compound	space group	case	theory	remark	result	experiment
CaMg2S3	C2/m	-	DFT-PBEsol	-	V/N 19.0 Å³ per atom	-
Pt2Zn	Fd-3m	-	DFT-HSE06	without LO-TO splitting	highest optical phonon frequency at Γ 277 1/cm	-
Cu2CrGaO4	P-3m1	spins up-up-down	DFT-HSE06	-	calculated energy gap 2.82 eV	CuGa0.5Cr0.5O2 (alloy, rhombohedral delafossite, R-3m): band gap = 2.79 eV (film, 300 K, UV-Vis transmittance)
CeIn2Li4Y	P4/mmm	-	MACE-MPA-0 (machine-learned potential)	-	ΔHf -0.25 eV per atom	-